Calculated properties

Compound & Symmetry & Functional & Remark & Result & experiment \\
\hline
Cs3ScICl5 & C2/c, no. 15 & derived from our DFT code (HSE06), and from the study of self-trapping (r²SCAN+rVV10, with the carrier's self-interaction removed) & - & computed band gap Eg less the depth of the STH state 2.35 eV & - \\
SnO2 & C2/m & r2SCAN & - & net magnetization 0.00 μB/atom & - \\
Zr2AsP3 & P4/nmm, no. 129 & r2SCAN & - & ΔHf -1.02 eV/atom & - \\
Ca19CrS20 & P21, no. 4 & r2SCAN & - & ΔHf -2.36 eV/atom & - \\
(111)-oriented diamond functionalized with a 2:1 mixed monolayer of hydrogen and OLi & - & VASP (HSE06) & - & Eea -2.57 eV & - \\
fergusonite-type NdTaO4 & - & HSE06 & 4f levels left out & computed E_gap 5.82 eV & - \\
hexagonal K2GeF6 & P63mc, no. 186 & an estimate of Eu²⁺'s light (r²SCAN+U ΔSCF and a learned potential's force constants) & - & estimated Eu²⁺ emission bandwidth at room temperature 234 meV & - \\
ThUSi & P4/nmm, no. 129 & r2SCAN & - & D_calc 11.36 g/cm³; energy above the convex hull of competing phases 77 meV/atom; cohesive energy of the solid 5.77 eV/atom; N(EF) 1.11 per eV per atom & - \\
Si: the Si(001) surface with 1 P and 2 H added, and 2 Si removed, structure 0fdbfa & - & our DFT code (PBEsol) & - & E − E_start 0.05 eV & - \\
InP:Hg ([Hg] = 1×10¹⁶ cm⁻³, ε = −0.08%) & - & VASP (r²SCAN) & - & binding energy (BE) 69.7 meV; root-mean-square radius 1.78 nm; freeze-out temperature Tf 143 K & - \\
ZrHg & P4/mmm & PBE & - & ΔHf -0.20 eV/atom & - \\
Ca2Pd6H & R3m, no. 160 & r2SCAN & - & D_calc 8.60 g/cm³; cohesive energy of the solid 3.99 eV/atom; N(EF) 0.369 per eV per atom & - \\
Th3P4-type Pa3As4 & - & PBE & - & D_calc 10.48 g/cm³; energy above the convex hull of competing phases -32 meV/atom; cohesive energy of the solid 5.72 eV/atom; N(EF) 1.81 per eV per atom & - \\
TiPtH & P4/nmm, no. 129 & r2SCAN & - & atomic volume 11.3 Å³/atom & - \\
InOF & R-3m, no. 166 & r²SCAN+rVV10 & - & ΔHf -2.29 eV/atom & - \\
ZrO2: monoclinic ZrO2 with 1 N, 1 Ti and 1 H added, and 1 Zr removed, in charge state −2, structure f84947 & - & our DFT code (PBEsol) & - & E − E_start -2.53 eV & - \\
YNb6Sn6 & P6/mmm, no. 191 & r2SCAN & - & atomic volume 21.4 Å³/atom & volume 20.92 Å³/atom (293 K, diffraction) \\
Al4CO4 & Cmc21 & r2SCAN & - & D_calc 2.74 g/cm³; energy above the convex hull of competing phases 37 meV/atom; cohesive energy of the solid 6.18 eV/atom & - \\
PdAsTe & P213, no. 198 & r2SCAN & - & net magnetization 0.00 μB/atom & - \\
LaIr2Si2 & P4/nmm & r2SCAN & - & net magnetization 0.00 μB/atom & - \\
LaPoI & P21/c & HSE06 & - & computed minimum vertical gap between the valence and conduction bands 2.27 eV & - \\
YNi4Ge2 & P42/mnm, no. 136 & r2SCAN & - & ΔHf -0.51 eV/atom & - \\
CaF2 & Fm-3m, no. 225 & r²SCAN+rVV10 & - & atomic volume 13.2 Å³/atom & volume 13.59 Å³/atom (diffraction) \\
NiAs-type PdSb & - & r2SCAN & - & atomic volume 20.6 Å³/atom & volume 20.10 Å³/atom (diffraction) \\